Task: estimate the PET-OMat-S (machine-learned potential) result for intermetallic Hf9Nb [#187] (external pressure of 10 GPa).
Answer: volume per atom 20 Å³/atom

Q: What does LDA give for the potassium lithium vanadium sulfide K2LiVS4 [#70] ((001)-plane biaxial strain: -1%)?
A: The volume per atom is 23 Å³/atom.

Task: estimate the CHGNet 0.3.0 (machine-learned potential) result for Ba2NiCrO6 [P4/mmm] (remark: doubtful: it relaxed to a cell whose proportions differ from the given one's by over 8%).
Answer: volume per atom 13 Å³/atom

Task: estimate the PBE result for Y3Sc2AlN6 [P3m1] (-3% biaxial strain in the (0001) plane).
Answer: volume per atom 12 Å³/atom

Task: estimate the PBEsol result for hcp elemental chromium [#194].
Answer: volume per atom 11 Å³/atom
As measured, Cr (Im-3m) has a volume of 11.99 Å³/atom (diffraction).

Q: What does PET-OMat-S (machine-learned potential) give for the cobalt palladium nickel germanide CoPdNi2Ge4 [#6] ((001)-plane biaxial strain: -1.2%)?
A: The volume per atom is 14 Å³/atom.

Task: estimate the PBEsol result for intermetallic Fe3CoPt3 [#8].
Answer: volume per atom 13 Å³/atom

Task: estimate the PBE result for rhombohedral BaTiO3 [R3m].
Answer: volume per atom 14 Å³/atom
In the lab, it shows a volume of 12.84 Å³/atom (diffraction).